When BaCa2Ag2Sn2 in R-3m is calculated with PBEsol with spin–orbit coupling, the electron-phonon coupling strength is 0.13, the relative contribution of the three lowest phonon branches to λ is 23 %, the superconducting critical temperature T_c is 0.00 K, the anisotropic superconducting transition temperature is 0.00 K, the phonon-enhanced Sommerfeld coefficient is 3.5 mJ/(K² mol of formula units) and the spin-summed Fermi-level DOS is 0.19 per eV per atom. When SrAg2P4O12 in P4/nbm is calculated with r2SCAN, the average self-force constant of Ag is 54 N/m, the average self-force constant of Sr is 108 N/m, the average self-force constant of P is 1002 N/m and the average self-force constant of O is 372 N/m. Measurements on Na14Mn2O9 (P-3) find a volume of 14.41 Å³/atom (diffraction). When Na14Mn2O9 in P-3 is calculated with r2SCAN+U, the cell volume per atom is 14 Å^3/atom. We ran r2SCAN+U on Ba2FeInO5 in Imma and found that its lattice vibrational free energy at 50 K is 50 meV per atom, its lattice vibrational free energy at 100 K is 47 meV per atom, its lattice vibrational free energy at 200 K is 33 meV per atom, its lattice vibrational free energy at 298 K is 10 meV per atom, its lattice vibrational free energy at 600 K is -101 meV per atom and its lattice vibrational free energy at 1000 K is -304 meV per atom.